Simulation summary

Q: What does PBEsol give for Ni3RuCaO8 (R-3m) (remark: doubtful)?
A: The cell volume per atom is 12.0 Å^3/atom.

Task: estimate the PBEsol result for ordered FeCo2Si1.5Ge0.5 (Pmm2) (+2% uniaxial strain along [001]).
Answer: net magnetic moment μ 0.45 μ_B/atom

Task: estimate the WC result for PtCu2 (P-3m1).
Answer: density of states N(E) averaged over approximately EF ± 0.2 eV 0.345 states/eV per atom and mean magnitude of the group velocity on the Fermi surface 8.461 10⁵ m/s

Q: What does AM05 give for SnGaNb6 (Pm-3) (on the lattice of Nb6AlGa)?
A: The density of states N(E) averaged over approximately EF ± 0.2 eV is 1.477 states/eV per atom.

Q: What does r2SCAN+D3(BJ) give for TeSe (P1) (-0.5% uniaxial strain along [100])?
A: The calculated energy band gap is 0.64 eV.
In the lab, unstrained Se0.5Te0.5 (alloy, P3121) shows an optical gap of 0.75 eV (approximate, nominal composition, optical absorption).

Task: estimate the DD-r2SCANH result for 2H-silver aluminate (+1.2% biaxial strain in the (11-20) plane).
Answer: E_onset (α = 10 μm⁻¹) 4.820 eV, R at 589 nm 13.52 %, refractive index at 589 nm 2.163, imaginary refractive index (589 nm) 0.000, refractive index at 193 nm 1.540 and imaginary refractive index (193 nm) 1.803

Task: estimate the PBEsol result for IrCo3N (Pm-3m).
Answer: cell volume per atom 10.3 Å^3/atom

Task: estimate the PBEsol result for Al2YLaO6 (R32).
Answer: cell volume per atom 10.5 Å^3/atom

Q: What does r2SCAN+rVV10 give for FePO4 (I41/a) (at 6 GPa)?
A: The net magnetic moment μ is 0.83 μ_B/atom.

Q: What does HSE06 give for HfZnCuLiS4 (P222) (-1% uniaxial strain along [010])?
A: The calculated direct band gap is 2.672 eV, the harmonic mean of the directional hole effective masses is 1.369 mₑ, the E_strain is 0.268 meV atom⁻¹ and the longitudinal stress in uniaxial tension (+) or compression (−) is -0.362 GPa.

Q: What does r2SCAN+rVV10 give for Ge2BiSc3Te8 (Pm) (+0.5% uniaxial strain along [010])?
A: The length of lattice vector a is 7.201 Å, the lattice constant b is 4.155 Å, the unit cell dimension c is 14.47 Å, the density is 5.873 g/cm³, the ⟨dNN⟩ is 2.878 Å and the minimum first-shell distance around Te is 2.794 Å.

Task: estimate the PBEsol result for Ce2O2Te (cerium oxytelluride) (I4/mmm).
Answer: net magnetic moment μ 0.40 μ_B/atom

Task: estimate the PBEsol result for Sn4P5N3 (R3).
Answer: density of states N(E) averaged over approximately EF ± 0.4 eV 0.247 states/eV per atom

Q: What does PBEsol give for CuAg2BaF8 (I-4) (at 5 GPa)?
A: The cell volume per atom is 12.9 Å^3/atom.

Q: What does r2SCAN give for AlSrB2O6 (R-3) (at 8 GPa)?
A: The length of lattice vector a is 4.836 Å, the unit cell dimension c is 14.97 Å, the density is 3.816 g/cm³, the ⟨dNN⟩ is 1.525 Å, the minimum first-shell distance around Sr is 2.560 Å and the maximum distance from Sr to its first-shell neighbors is 2.560 Å.

Task: estimate the WC result for Al2Ir2Fe2MnTi (P-4m2).
Answer: net magnetic moment μ 0.38 μ_B/atom

Q: What does PBEsol give for MgNi2Ga (P42/mmc) (remark: doubtful)?
A: The energy relative to the ordered Fm-3m structure is 14.85 meV atom⁻¹.

Q: What does HSE06 give for CoGd6Te2 (P-62m) (-3% uniaxial strain along [0001]) (remark: doubtful)?
A: The calculated energy band gap is 0.00 eV.

Task: estimate the PET-OMat-S+D3(BJ) (machine-learned potential) result for C14H4Te12 (P2_1) (remark: without LO-TO splitting).
Answer: ω_max(Γ) 3075 cm^-1

Task: estimate the r2SCAN result for SnZr4C2Se (P-6m2) (-1.5% biaxial strain in the (0001) plane).
Answer: cell volume per atom 17.0 Å^3/atom

Q: What does HSE12 give for Ti2Si2MoC5 (P3m1) (P3m1 order with 25% unlike pairs)?
A: The calculated energy band gap is 0.00 eV.

Q: What does PBEsol give for Mn2BaPSb (I4mm) (on the lattice of BaMn2PAs)?
A: The density of states N(E) averaged over approximately EF ± 0.2 eV is 0.660 states/eV per atom, the electron spin polarization in an energy window around EF is -18.32 %, the maximum local spin moment is 1.674 μ_B, the magneto-crystalline anisotropy energy per atom (positive values indicate an easy axis) is 0.159 meV atom⁻¹, the magneto-crystalline anisotropy energy (MAE) per volume (positive values favour an easy axis) is 1.372 MJ/m³ and the M_orb for the most magnetic atomic species is 0.032 μ_B.

Q: What does MS1 give for Ru3TiBa4O12 (R-3m) (at 7.5 GPa) (remark: doubtful: the average over energy may be far from the value at the Fermi level itself, and can even change the other way)?
A: The density of states N(E) averaged over approximately EF ± 0.4 eV is 0.308 states/eV per atom and the electron spin polarization in an energy window around EF is -42.34 %.

Task: estimate the r2SCAN result for GaLuSc6O (F-43m).
Answer: density 4.674 g/cm³, ⟨dNN⟩ 2.447 Å, length of lattice vector a 9.101 Å and mean radius of the first coordination shell around the scandium site 2.226 Å

Q: What does PBEsol give for V3Rh (Pm-3n)?
A: The cell volume per atom is 13.1 Å^3/atom.
In experiments on V3Rh (Pm-3n), the volume is 13.54 Å³/atom (diffraction).

Task: estimate the HLE16 result for RbMgCrBr6 (P312) (remark: doubtful).
Answer: me* 8.54 mₑ

Task: estimate the HSE06 result for ordered Sn0.5Ge1.5O3 (R3).
Answer: calculated energy band gap 3.89 eV

Task: estimate the r2SCAN+D3(BJ) result for C8H7Cl4N2O2 (P2_1/m) (at 3 GPa).
Answer: length of lattice vector a 3.557 Å, lattice constant b 16.11 Å, unit cell dimension c 8.478 Å, density 2.132 g/cm³, ⟨dNN⟩ 1.266 Å and minimum first-shell distance around H 1.013 Å
In the lab, C8H7Cl4N2O2 (P21/m) shows a = 3.793, b = 16.716, c = 8.855 Å (single crystal, 100 K, single-crystal X-ray diffraction, on the paper's own axes).

Q: What does PBEsol give for RhPtNiGa (F-43m)?
A: The length of lattice vector a is 5.948 Å, the density is 13.46 g/cm³, the ⟨dNN⟩ is 2.575 Å, the minimum first-shell distance around Rh is 2.575 Å and the maximum distance from Rh to its first-shell neighbors is 2.575 Å.

Q: What does PBEsol give for Mn2LaSi2N (Cmmm) (+0.5% uniaxial strain along [100])?
A: The maximum distance from N to its first-shell neighbors is 1.979 Å and the average lateral strain is -0.089 %.

Task: estimate the PBEsol result for ScY3O6 (R-3) (+3% uniaxial strain along [0001]).
Answer: E_strain 4.887 meV atom⁻¹ and longitudinal stress in uniaxial tension (+) or compression (−) 3.955 GPa

Q: What does r2SCAN+D3(BJ) give for C6H4BrNO (P2_1) (remark: doubtful: this method may have relaxed the cell to another structure than the given one)?
A: The length of lattice vector a is 7.449 Å, the unit cell dimension c is 11.29 Å and the β angle of the conventional unit cell is 106.6 degrees.
In experiments on C6H4BrNO (P21), a = 6.436, b = 3.837, c = 12.878 Å (single crystal, 100 K, single-crystal diffraction, on the paper's own axes).